Computed values

Within r²SCAN, K2Li2ThO4 (C2/m) (biaxially strained by -0.75% in the (001) plane) (remark: without LO-TO splitting) is found to have a maximum zone-center phonon frequency (no LO-TO splitting) of 570 cm⁻¹.

Within GGA-PBEsol, NbSi2 (Cmcm) (biaxially strained by +1.2% in the (001) plane) (remark: without LO-TO splitting) is found to have a maximum zone-center phonon frequency (no LO-TO splitting) of 436 cm⁻¹.

Within HSE, PtGaGe (F-43m) (remark: without LO-TO splitting) is found to have a maximum zone-center phonon frequency (no LO-TO splitting) of 165 cm⁻¹.

LaRhAl4Si2 (P4/mmm) was studied in GGA-PBEsol (remark: without LO-TO splitting), where its maximum zone-center phonon frequency (no LO-TO splitting) equals 463 cm⁻¹.

Within PET-OMAD-S (machine-learned potential), Sc3Sb2 (R-3m) (in the Sc3Bi2 lattice) (remark: without LO-TO splitting) is found to have a maximum zone-center phonon frequency (no LO-TO splitting) of 267 cm⁻¹.

Within rVV10, P2S3 (Pmn2_1) (remark: without LO-TO splitting) is found to have a maximum zone-center phonon frequency (no LO-TO splitting) of 480 cm⁻¹.

Ru2FePd5 (I4/mmm) was studied in r²SCAN (remark: not the ground state; doubtful; without LO-TO splitting), where its maximum zone-center phonon frequency (no LO-TO splitting) equals 219 cm⁻¹.

NiAs-type AlAs (P63/mmc) (-2.4% biaxial strain in the (0001) plane) was studied in GGA-PBEsol (remark: without LO-TO splitting), where its maximum zone-center phonon frequency (no LO-TO splitting) equals 330 cm⁻¹. When unstrained AlAs (zinc blende, F-43m) is measured, the highest zone-centre phonon is 363 cm⁻¹ (Raman).

Within r²SCAN, Sc3In (P6_3/mmc) (in the Ti3In lattice) (remark: without LO-TO splitting) is found to have a maximum zone-center phonon frequency (no LO-TO splitting) of 324 cm⁻¹.

Within GGA-PBEsol, HfPtPdCu (I-4m2) (biaxially strained by +2.4% in the (001) plane) (remark: without LO-TO splitting) is found to have a maximum zone-center phonon frequency (no LO-TO splitting) of 173 cm⁻¹.

Within rev-vdW-DF2, CsCuC2 (P4/mmm) (remark: without LO-TO splitting) is found to have a maximum zone-center phonon frequency (no LO-TO splitting) of 1938 cm⁻¹. Measurements on CsCuC2 (P42/mmc) find a highest zone-centre phonon of 1945 cm⁻¹ (powder, Raman).

Within PET-MAD-S 1.6 (machine-learned potential), SrMgZn2Ge2 (P-3m1) (-0.8% biaxial strain in the (0001) plane) (remark: without LO-TO splitting) is found to have a maximum zone-center phonon frequency (no LO-TO splitting) of 231 cm⁻¹.

MAX-phase V2GaC was studied in GGA-PBEsol (remark: without LO-TO splitting), where its maximum zone-center phonon frequency (no LO-TO splitting) equals 726 cm⁻¹.

Within GGA-PBEsol, LiBeP (F-43m) (remark: without LO-TO splitting) is found to have a maximum zone-center phonon frequency (no LO-TO splitting) of 476 cm⁻¹.

Cs4BaSr3Bi4 (I-42m) (-0.8% biaxial strain in the (001) plane) was studied in PET-OMat-S (machine-learned potential) (remark: without LO-TO splitting), where its maximum zone-center phonon frequency (no LO-TO splitting) equals 127 cm⁻¹.

Within HSE, BaPbSO6 (P312) (remark: without LO-TO splitting) is found to have a maximum zone-center phonon frequency (no LO-TO splitting) of 744 cm⁻¹.

Sc2AsSe (P4/mmm) was studied in PET-OMAD-S (machine-learned potential) (remark: without LO-TO splitting), where its maximum zone-center phonon frequency (no LO-TO splitting) equals 256 cm⁻¹.

Within PET-MAD-S 1.6 (machine-learned potential), MgZr3 (I4/mmm) (+1.5% biaxial strain in the (001) plane, other dimensions held) (remark: without LO-TO splitting) is found to have a maximum zone-center phonon frequency (no LO-TO splitting) of 232 cm⁻¹.

Within PET-OMAD-S (machine-learned potential), SrRhSi3 (I4mm) (remark: without LO-TO splitting) is found to have a maximum zone-center phonon frequency (no LO-TO splitting) of 337 cm⁻¹.

Within PBE0, Ca2Zn3S4Se (I-4m2) (remark: without LO-TO splitting) is found to have a maximum zone-center phonon frequency (no LO-TO splitting) of 353 cm⁻¹.

Within r²SCAN, In6P3As2Sb (P3m1) (remark: without LO-TO splitting) is found to have a maximum zone-center phonon frequency (no LO-TO splitting) of 324 cm⁻¹.

Within HSE, quaternary Heusler MnCoNiSn (biaxially strained by -1% in the (001) plane) (remark: without LO-TO splitting) is found to have a maximum zone-center phonon frequency (no LO-TO splitting) of 235 cm⁻¹.

Zr2AlC (R3m) was studied in r²SCAN (remark: without LO-TO splitting), where its maximum zone-center phonon frequency (no LO-TO splitting) equals 570 cm⁻¹.

Al4Se3S3 (Cm) (-1% uniaxial strain parallel to [001]) was studied in rVV10 (remark: without LO-TO splitting), where its maximum zone-center phonon frequency (no LO-TO splitting) equals 482 cm⁻¹.